mBJ predicts that Ga2Al3AsSb4 [Cm] (+2% uniaxial strain along [010]) has a calculated smallest direct gap of 1.047 eV. SCAN+rVV10 gives PtSn<sub>2</sub>S<sub>3</sub>Se<sub>3</sub> [#156] (under uniaxial strain of -0.5% in the [1-100] direction) a calculated smallest direct gap of 1.409 eV. HSE06+D3(BJ) predicts that ZrHfI<sub>4</sub>Cl<sub>2</sub> [#5] (biaxially strained by -2% in the (001) plane) (remark: doubtful) has a calculated smallest direct gap of 0.710 eV. PBEsol gives PbSrTi2O6 [P4/mmm] (at 4 GPa) a calculated smallest direct gap of 2.104 eV. PBE0 predicts that Al<sub>2</sub>In<sub>4</sub>NAs<sub>5</sub> [#156] ((0001)-plane biaxial strain: -3%, cell clamped out of plane) (remark: doubtful: the run may have ended in a false, metastable or unconverged electronic or spin state) has a calculated smallest direct gap of 0.550 eV. HSE06 gives NbSbO<sub>5</sub> [#129] a calculated smallest direct gap of 4.049 eV. M06-2X predicts that SiGe<sub>5</sub>N<sub>8</sub> [#6] has a calculated smallest direct gap of 7.495 eV. vdW-DF2 predicts that Nb<sub>2</sub>BaO<sub>6</sub> [#51] has a calculated smallest direct gap of 2.499 eV. In the lab, Nb2BaO6 (C2221) shows a band gap of 3.84 eV (powder, diffuse reflectance). PBE0 predicts that Si3As4 [P-43m] (-1.5% uniaxial strain along [111]) has a calculated smallest direct gap of 1.587 eV. LDA predicts that C16H6Cl2N4 [P21/c] (at 4 GPa) has a calculated smallest direct gap of 1.227 eV. HSE06 gives SnCuLa<sub>3</sub>Se<sub>7</sub> [#173] (biaxially strained by +1% in the (0001) plane) a calculated smallest direct gap of 2.389 eV. LDA predicts that WY<sub>6</sub>O<sub>12</sub> [#148] has a calculated smallest direct gap of 3.098 eV. GW (G0W0@PBEsol) predicts that InGaSSe [Pmn21] (+2% biaxial strain in the (001) plane, other dimensions held) has a calculated smallest direct gap of 2.193 eV. HSE06+D3 predicts that C14H6Mn2O6 [P-1] (at 1.5 GPa) has a calculated smallest direct gap of 3.941 eV. HSE06 predicts that Sn<sub>4</sub>Pb<sub>4</sub>SeTe<sub>7</sub> [#160] has a calculated smallest direct gap of 0.646 eV. PBEsol gives KSbSeTe [R3m] a calculated smallest direct gap of 1.294 eV.